Q: What does r2SCAN, from the Fermi surface give for TlTiS$_2$ (P6$_3$/mmc, #194)?
A: The direction-averaged plasma frequency is 4.17 eV.

Q: What does G0W0@r2SCAN, with spin-orbit coupling where it matters, at 300 K give for ThHf$_3$Zr$_4$O$_{16}$ (I$\bar{4}$m2, #119) (start: r²SCAN, carriers: holes)?
A: The DOS mass of holes m$_{dh}$ from G0W0 quasiparticle bands is 5.85 mₑ.

Task: estimate the r²SCAN result for boron oxide (Cc, #9) (temperature: 300).
Answer: r2SCAN Boltzmann-transport lattice thermal conductivity κ$_l$ along the best-conducting direction at 300 K 109.78 W m-1 K-1, isotopically pure average lattice thermal conductivity at 300 K (r2SCAN, BTE) 94.07 W m-1 K-1, four-phonon contribution to the total scattering rate of heat-carrying phonons at 300 K (BTE, r2SCAN) 1.1 %, MFP below which phonons contribute 50% of κ$_{lat}$ at 300 K (r²SCAN, BTE) 130.3 nm, κ$_{ph}$,a (300 K, r2SCAN BTE) 95.88 W m-1 K-1 and lattice thermal conductivity along the b axis at 300 K (BTE, r2SCAN) 87.99 W m-1 K-1
Experiment gives B2O3 (amorphous) a thermal conductivity of 0.58 W/(m K) (300 K).

Task: estimate the Boltzmann equation in r2SCAN result for Au$_2$InGaTe$_4$ (I$\bar{4}$, #82).
Answer: ratio of coherence conductivity κ$_c$ to total lattice thermal conductivity κ$_L$ at 300 K (BTE with the r2SCAN functional) 3.02 %, highest-to-lowest directional ratio of lattice thermal conductivity κ$_l$ at 300 K obtained by solving the BTE with r2SCAN force constants 3.24, smallest principal value of the lattice thermal conductivity tensor at 300 K from the Boltzmann transport equation with r²SCAN 0.90 W m-1 K-1, average phonon broadening relative to mode frequency at 300 K from the BTE with the r2SCAN functional 2.68 % and mean κ$_{lat}$ at T = 300 K obtained by solving the phonon Boltzmann equation with r2SCAN force constants 2.23 W m-1 K-1

Task: estimate the r²SCAN result for ScRh$_3$O$_6$ (R3, #146).
Answer: density 6.87 g/cm³, decomposition energy (negative if stable) 29 meV per atom and cohesive energy 5.33 eV atom⁻¹

Q: What does r2SCAN+D4 give for TiSb$_2$S$_5$ (C2/m, #12)?
A: The density is 3.82 g/cm³, the decomposition energy (negative if stable) is 77 meV per atom and the density of states at the Fermi level is 0.07 per eV per atom.

Q: What does r²SCAN give for Li$_2$Pd$_3$B (P4$_1$32, #213)?
A: The average volume per atom is 12.9 Å^3/atom.
In the lab, Li2Pd3B (P4132) shows a volume of 12.83 Å³/atom (diffraction).

Task: estimate the r²SCAN result for BaAl$_{12}$O$_{19}$ (P6$_3$mc, #186).
Answer: modulus of rigidity 128 GPa and elastic modulus (E) 318 GPa

Task: estimate the r²SCAN result for Pt$_{10}$Zn$_7$Ga$_3$ (Pmm2, #25).
Answer: density 15.18 g/cm³, decomposition energy (negative if stable) 31 meV per atom, cohesive energy 4.39 eV atom⁻¹ and density of states at the Fermi level 0.19 per eV per atom

Task: estimate the r²SCAN result for Ti$_3$TaFe$_2$NiIrAs$_4$ (Pmm2, #25).
Answer: average volume per atom 15.3 Å^3/atom

Task: estimate the DD-RSH-CAM with spin-orbit coupling result for Be$_3$TeSe$_2$ (Cc, #9).
Answer: theoretical excess of the smallest direct bandgap over the fundamental bandgap at the DD-RSH-CAM level 0.34 eV

Task: estimate the r2SCAN+rVV10 result for the (100) surface plane of NaPrSnSe$_3$ (Imm2, #44).
Answer: surface energy γ 0.45 J/m^2

Q: What does r²SCAN give for Ni$_3$GaTe$_2$ (R3m, #160)?
A: The unscreened plasma frequency ω$_p$ from the r²SCAN functional is 4.00 eV, the ρ(300 K) for 8 nm × 8 nm wire from r2SCAN is 22.6 μΩ-cm, the Ziman resistivity ρ$_e$-ph at T = 77 K (r²SCAN) is 3.72 μΩ-cm, the Drude momentum relaxation time at T = 300 K calculated with r²SCAN is 14.0 fs, the r2SCAN relative temperature coefficient of the electron-phonon resistivity, d(ln ρ)/dT, at 300 K is 0.358 % per K and the electrical resistivity anisotropy ratio (max/min) is 39.33.

Task: estimate the time-dependent LDA result for Re4RuAl3 (P4/mmm).
Answer: main peak position of the TDDFT energy-loss function 24.8 eV

Q: What does Boltzmann equation in r2SCAN give for magnesium cobaltite (P4$_1$22, #91)?
A: The ratio of coherence conductivity κ$_c$ to total lattice thermal conductivity κ$_L$ at 300 K (BTE with the r2SCAN functional) is 1.69 % and the average phonon broadening relative to mode frequency at 300 K from the BTE with the r2SCAN functional is 0.58 %.

Q: What does r²SCAN give for Ti$_2$NbB$_6$ (P6/mmm, #191)?
A: The density is 5.34 g/cm³, the decomposition energy (negative if stable) is -5 meV per atom, the cohesive energy is 6.89 eV atom⁻¹ and the density of states at the Fermi level is 0.22 per eV per atom.